First-principles data

compound	symmetry	case	theory	remark	result	experimental value
LaY3P4	I4/mmm	(100) surface, 5.8 Å film	DFT-PBE	-	mean NN distance 2.779 angstrom; film thickness (nucleus to nucleus) 3.208 angstrom; minimum distance between any two atoms 2.752 angstrom	-
In2BAs3	P3m1	-	DFT-PBEsol	-	near-Fermi-level density of states (DOS, window half-width ≈ 0.2 eV) 0.068 states/eV per atom	-
Sb2SeTe2	R3m	2D sheet, thickness of 2 layers	hybrid DFT (HSE06)	doubtful	IP 5.49 eV	-
r-boron nitride	R3m	2D sheet, layer number N = 1	hybrid DFT (HSE06)	-	IP 6.64 eV	-
D024 HfPd3	P63/mmc	neutral palladium antisite on the hafnium site (site 2 of 2), 32 atoms/cell	DFT (r2SCAN)	-	near-Fermi-level density of states (DOS, window half-width ≈ 0.4 eV) 0.265 states/eV per atom	-
cubic perovskite barium stannate	-	-	PBE+D3	-	volume 14.8 Å³ per atom	volume 13.87 Å³/atom (diffraction)
PtSSe	P21/m	-	PBE+D3(BJ)	-	formation energy from the elements -0.41 eV per atom	-
Al3AsSb2	Imm2	(010) face, film thickness 19.0 Å	PBE0@PBE	-	computed direct gap E_g,dir 2.257 eV	-
B1 calcium selenide	-	(001) face, film thickness 17.9 Å	DFT-PBE	-	IP 4.80 eV	-
Tl3SiF7	P4/mbm	-	DFT (r2SCAN)	-	formation energy from the elements -2.68 eV per atom	-
LiC	Immm	aluminum substitutional on carbon, (100)-oriented, in-plane biaxial strain of -1.5%, 1 of 16 sites doped	DFT-PBE	-	total spin moment m_s of the cell 0.929 μB; largest atomic spin magnetic moment 0.058 μB	-
hexagonal gadolinium oxide	-	(0001) face, film thickness 11.5 Å	DFT-PBEsol	-	largest atomic spin magnetic moment 6.878 μB	-
Al3GaPBi2Sb	Cm	-	DFT-PBE	-	effective mass of electrons 0.03 mₑ	-
Hf4N3	R3m	boron substitutional on nitrogen (site 1 of 3), x_B = 8.33%	DFT-PBE	doubtful: the average over energy may be far from the value at the Fermi level itself, and can even change the other way	near-Fermi-level density of states (DOS, window half-width ≈ 0.4 eV) 0.446 states/eV per atom	-
ZrPCl	P3m1	sulfur substitutional on chlorine, (0001)-oriented, in-plane biaxial strain of +2.4%, 1 of 9 sites doped	PBE+D3(BJ)	-	unit cell dimension a 3.744 angstrom; unit-cell parameter c 5.782 angstrom; mean dopant–neighbour distance over the 3 closest atoms 2.588 angstrom; ΔV/V (per-atom volumes) -1.449 %	-
CoNiSi4	R-3m	germanium substitutional on silicon (10-fold site), on 1 of 16 sublattice sites	DFT-PBEsol	-	near-Fermi-level density of states (DOS, window half-width ≈ 0.4 eV) 0.201 states/eV per atom	-
GeSn4SiN8	Pm	-	DFT-PBEsol	doubtful	hole conductivity effective mass (directional harmonic mean) 6.273 mₑ	-
PdIn2	I4/mmm	(010) surface, 3.7 Å film	optB88-vdW	-	near-Fermi-level density of states (DOS, window half-width ≈ 0.2 eV) 0.590 states/eV per atom	-
Tl2SeS	Ima2	-	hybrid DFT (HSE06)	-	computed band-gap energy 1.02 eV	-
PbMgSeTe	R3m	(11-20) surface, 8.5 Å film	DFT (r2SCAN)	-	IP 5.31 eV	-
CdHgSSe	P3m1	neutral Cd vacancy, 36-atom cell, from the pure elements	DFT-PBEsol	doubtful: it includes the strain energy of another functional's geometry	defect formation energy 2.60 eV	-
CsAg4Se3	P4/mmm	nitrogen substitutional on selenium (4-fold site), on 1 of 12 sublattice sites	DFT (r2SCAN)	-	near-Fermi-level density of states (DOS, window half-width ≈ 0.4 eV) 0.475 states/eV per atom	-
CrB-type nickel monoboride	-	(001) face, film thickness 4.5 Å	DFT-PBE	-	near-Fermi-level density of states (DOS, window half-width ≈ 0.2 eV) 0.297 states/eV per atom	-
Hg2STe	P-4m2	As substituting for S, under -0.5% of biaxial strain in the (001) plane, 1 in 8	DFT-PBE	-	unit cell dimension a 4.461 angstrom; unit-cell parameter c 6.370 angstrom; mean dopant–neighbour distance over the 4 closest atoms 2.611 angstrom; ΔV/V (per-atom volumes) 0.327 %	-